First-principles data

We ran optB88-vdW on LaCuAl<sub>3</sub> (space group I4mm) and found that its formation energy from the elements is -0.5 eV/atom. We ran DD-r²SCANH on MgHfIrTl (space group F-43m) (on the lattice of MgHfIrAl) and found that its calculated smallest direct gap is 1.766 eV. When YOF (space group F-43m) (on the lattice of LaOF) is calculated with B1WC, the calculated smallest direct gap is 6.430 eV. In the lab, unstrained YOF (R-3m) shows a band gap of 7.2 eV (powder). When CoPt<sub>2</sub>Fe<sub>2</sub> (space group I4mm) is calculated with DFT (PBEsol), the formation energy from the elements is -0.1 eV/atom. When Be<sub>3</sub>Hg<sub>2</sub>SSe<sub>4</sub> (space group R3m) is calculated with HISS, the effective mass of electrons is 0.19 m0. We ran hybrid DFT (HSE06) on InGa<sub>6</sub>As<sub>7</sub> (space group R3m) (on the lattice of InGa6P7) and found that its calculated smallest direct gap is 1.566 eV. When PdNi<sub>2</sub>Ga (space group P4/mmm) is calculated with AM05+SOC, the total magnetic moment per atom is 0.2 Bohr magnetons per atom. We ran DFT-LDA on TiNiAl (space group P63/mmc) and found that its density of states N(E) averaged over approximately E<sub>F</sub> ± 0.2 eV is 0.787 states/eV per atom. We ran DFT (r2SCAN) on AgGaTe<sub>2</sub>O<sub>8</sub> (space group C2/m) (remark: doubtful) and found that its reciprocal of the direction-averaged inverse hole effective mass is 3.777 m0. We ran DFT (PBEsol) on Sc2In2N (space group R-3m) and found that its formation energy from the elements is -1.0 eV/atom. We ran DFT (r2SCAN) on V2CGe (space group P63/mmc) and found that its density of states N(E) averaged over approximately E<sub>F</sub> ± 0.2 eV is 0.607 states/eV per atom. We ran hybrid DFT (HSE06) on V<sub>3</sub>Mo<sub>2</sub> (space group R-3m) (at 6 GPa) (remark: without LO-TO splitting) and found that its top zone-centre optical mode is 295 1/cm. We ran hybrid DFT (HSE06) on ordered InAs<sub>0.8</sub>Sb<sub>0.2</sub> (space group R3m) (+0.75% uniaxial strain along [11-20]) and found that its V/N is 30 Å³/atom. We ran optB88-vdW on YMo<sub>2</sub>Si<sub>2</sub>C (space group P4/mmm) (remark: doubtful: it includes the strain energy of another functional's geometry) and found that its formation energy from the elements is -0.4 eV/atom. When Li<sub>2</sub>BaGeO<sub>4</sub> (space group I-42m) is calculated with DFT (PBEsol) (remark: without LO-TO splitting), the top zone-centre optical mode is 696 1/cm. When Cu3Ni3Sn2 (space group Fmmm) (+1.5% biaxial strain in the (100) plane) is calculated with DFT (r2SCAN), the frequency of the lowest Γ-point optical mode (negative values denote imaginary frequencies) is 46.02 1/cm.